Relaxed structures from a DFT study of AlP (F-43m) with C on 1.56% of the Al sites (3.8×10²⁰ cm⁻³); periodic array of neutral dopants, at the undoped r2SCAN lattice

They can include metastable forms, forms that only their symmetry keeps from distorting, and reference structures, such as a clean host or a free molecule. Many lattices were held, and may come from another functional.

A doped cell (63 Al, 1 C and 64 P atoms, net moment 0.8 μB), relaxed in r2SCAN on the undoped crystal's lattice:
128
Lattice="0 10.9567 10.9567 10.9567 0 10.9567 10.9567 10.9567 0" pbc="T T T"
C 0 0 0
Al 5.478 5.478 0.005
P 1.18 1.18 1.18
P 9.777 9.777 1.18
P 4.074 4.074 1.355
P 6.883 6.883 1.355
Al 5.465 2.737 2.737
Al 2.737 5.465 2.737
Al 8.219 5.491 2.737
Al 5.491 8.219 2.737
P 4.074 1.355 4.074
P 1.355 4.074 4.074
P 6.849 4.108 4.108
P 4.108 6.849 4.108
P 9.602 6.883 4.074
P 6.883 9.602 4.074
P 12.325 9.588 4.108
P 9.588 12.325 4.108
Al 5.478 0.005 5.478
Al 2.737 2.737 5.465
Al 8.219 2.737 5.491
Al 0.005 5.478 5.478
Al 5.478 5.478 5.478
Al 10.952 5.478 5.478
Al 2.737 8.219 5.491
Al 8.219 8.219 5.465
Al 13.696 8.218 5.477
Al 5.478 10.952 5.478
Al 10.957 10.957 5.478
Al 8.218 13.696 5.477
P 4.108 4.108 6.849
P 6.849 6.849 6.849
P 12.325 6.848 6.848
P 9.586 9.586 6.845
P 15.065 9.589 6.848
P 6.848 12.325 6.848
P 12.327 12.327 6.845
P 9.589 15.065 6.848
P 6.883 1.355 6.883
P 9.602 4.074 6.883
P 1.355 6.883 6.883
P 4.074 9.602 6.883
Al 5.491 2.737 8.219
Al 2.737 5.491 8.219
Al 8.219 5.465 8.219
Al 13.696 5.477 8.218
Al 5.465 8.219 8.219
Al 10.955 8.218 8.218
Al 16.436 8.218 8.218
Al 8.218 10.955 8.218
Al 13.695 10.959 8.218
Al 5.477 13.696 8.218
Al 10.959 13.695 8.218
Al 8.218 16.436 8.218
P 6.883 4.074 9.602
P 12.325 4.108 9.588
P 9.586 6.845 9.586
P 15.065 6.848 9.589
P 4.074 6.883 9.602
P 6.845 9.586 9.586
P 12.326 9.587 9.587
P 17.806 9.588 9.588
P 4.108 12.325 9.588
P 9.587 12.326 9.587
P 15.068 12.327 9.586
P 6.848 15.065 9.589
P 12.327 15.068 9.586
P 9.588 17.806 9.588
P 9.777 1.18 9.777
P 1.18 9.777 9.777
Al 5.478 5.478 10.952
Al 10.957 5.478 10.957
Al 8.218 8.218 10.955
Al 13.695 8.218 10.959
Al 5.478 10.957 10.957
Al 10.957 10.957 10.957
Al 16.435 10.957 10.957
Al 19.241 13.629 10.971
Al 8.218 13.695 10.959
Al 13.695 13.695 10.955
Al 10.957 16.435 10.957
Al 13.629 19.241 10.971
P 9.588 4.108 12.325
P 6.848 6.848 12.325
P 12.327 6.845 12.327
P 4.108 9.588 12.325
P 9.587 9.587 12.326
P 15.068 9.586 12.327
P 6.845 12.327 12.327
P 12.326 12.326 12.326
P 17.806 12.325 12.325
P 9.586 15.068 12.327
P 15.065 15.065 12.325
P 12.325 17.806 12.325
Al 19.241 10.971 13.629
Al 21.899 13.629 13.629
Al 10.971 19.241 13.629
Al 13.629 21.899 13.629
Al 8.218 5.477 13.696
Al 5.477 8.218 13.696
Al 10.959 8.218 13.695
Al 8.218 10.959 13.695
Al 13.695 10.955 13.695
Al 10.955 13.695 13.695
Al 16.436 13.696 13.696
Al 13.696 16.436 13.696
P 9.589 6.848 15.065
P 6.848 9.589 15.065
P 12.327 9.586 15.068
P 9.586 12.327 15.068
P 15.065 12.325 15.065
P 12.325 15.065 15.065
P 17.805 15.065 15.065
P 15.065 17.805 15.065
Al 8.218 8.218 16.436
Al 10.957 10.957 16.435
Al 13.696 13.696 16.436
Al 16.435 16.435 16.435
P 9.588 9.588 17.806
P 12.325 12.325 17.806
P 15.065 15.065 17.805
P 17.805 17.805 17.805
Al 13.629 10.971 19.241
Al 10.971 13.629 19.241
Al 21.899 19.241 19.241
Al 19.241 21.899 19.241
Al 13.629 13.629 21.899
Al 19.241 19.241 21.899
